* NbTi₃ZrN₅ (I4mm, no. 107), (001) biaxial strain, ε = -1.5%: PET-OMat-S (machine-learned potential) volume 10.3 Å³/atom
* VTiO₄ (I4̄m2, no. 119), F₂₂₂ starting geometry: DFT-PBEsol magnetic moment 0.16 μB/atom
* Ni₂CoPtSi₄ (Pm, no. 6): DFT-PBE formation energy -0.56 eV/atom
* AgBiO2 (P4mm): DFT-r2SCAN (remark: doubtful: it includes the strain energy of another functional's geometry) formation energy -0.64 eV/atom
* Mg₆SSe₄Te (P3m1, no. 156): DFT-PBE formation energy -1.21 eV/atom
* alpha-quartz beryllium fluoride (P3₁21, no. 152), biaxially strained by +1.5% in the (0001) plane, cell otherwise fixed: DFT-PBEsol lowest optical phonon at the zone centre (negative if imaginary) 84.39 cm⁻¹, mean electronic relative permittivity 1.809, long-wavelength refractive index (mean over directions) 1.345, birefringence (extraordinary less ordinary index) 0.002 [measured: unstrained BeF2 (amorphous): refractive index 1.275 (visible light, printed wavelength doubtful)]
* C49 hafnium digermanide, (001) biaxial strain, ε = -1%: PET-OMAD-S (machine-learned potential) volume 17.2 Å³/atom [measured: unstrained HfGe2 (Cmcm): volume 18.03 Å³/atom (diffraction)]
* WS2, sheet: DFT-r2SCAN electron affinity 4.03 eV
* SnGeO₄ (R3̄m, no. 166): DFT-r2SCAN volume 24.6 Å³/atom
* Mg₃SeTe₂ (Imm2, no. 44): PBEsol+D3(BJ) (remark: doubtful: it includes the strain energy of another functional's geometry) formation energy -0.88 eV/atom
* YGe₂NbO₈ (I4̄, no. 82), uniaxial strain ∥ [100]: -2%: SevenNet-l3i5 (machine-learned potential) energy relative to the unstrained cell 3.080 meV/atom, uniaxial stress, positive in tension -4.377 GPa
* Co2FeAl (Fm-3m): LDA (VWN) magnetic moment 1.22 μB/atom [measured: saturation moment per atom 1.32 μB (L2_1, 4 K)]
* SnTe (tin(II) telluride) (P6₃/mmc, no. 194): GW (G₀W₀@PBE) calculated smallest direct gap 0.629 eV [measured: SnTe (NaCl type, Fm-3m): band gap 0.18 eV (300 K)]
* SnBi₂FeO₆ (Cm, no. 8): DFT-PBE (remark: not the ground state) magnetic moment 0.40 μB/atom
* MgSiN2 (P-6m2), on the lattice of MgGeN2: DFT (LDA) (remark: doubtful) density of states within about 0.2 eV of the Fermi level 0.048 states/eV per atom
* KLaZr2O6 (I-42m), -3.6% biaxial strain in the (001) plane: SevenNet-l3i5 (machine-learned potential) energy relative to the unstrained cell 30.86 meV/atom, mean in-plane stress, positive in tension -9.804 GPa
* NbTaLiNaO₆ (R3, no. 146), uniaxial strain ∥ [11̄00]: +1%: DFT-PBE lattice constant c 13.91 Å, density 5.650 g/cm³, mean distance to the nearest neighbour 1.981 Å, shortest distance from O to its first shell of neighbours 1.893 Å, longest distance from O to its first shell of neighbours 2.344 Å, mean transverse strain -0.213 %
* AlB₅N₃P₃ (Amm2, no. 38), under 1.5 GPa pressure: r2SCAN+rVV10 (remark: doubtful) density of states within about 0.4 eV of the Fermi level 0.129 states/eV per atom
* Ge₃Si₃N₈ (R3̄m, no. 166): rev-vdW-DF2 calculated band gap 2.58 eV
* HgCdSeTe (R3m): DFT (LDA) lowest optical phonon at the zone centre (negative if imaginary) 24.31 cm⁻¹
* Mg₃HgS₂Se₂ (Cmm2, no. 35): r2SCAN+D3(BJ) (remark: doubtful) hole mass (harmonic mean over directions) 0.481 m_e
* orthorhombic tridymite (SiO2) (C2221): DFT (LDA) volume 13.5 Å³/atom [measured: volume 15.08 Å³/atom (diffraction)]
* AgLi₃O₃ (P4₂/mnm, no. 136): SevenNet-0 (machine-learned potential) elastic constant C44 27.58 GPa, Poisson's ratio (Hill average) 0.297, longitudinal speed of sound in a polycrystal 5.324 km/s, transverse speed of sound in a polycrystal 2.861 km/s, elastic Debye temperature 426.4 K
* Al₂Ir (P4/mmm, no. 123), uniaxial strain ∥ [110]: +1.5%: RPBE volume 17.6 Å³/atom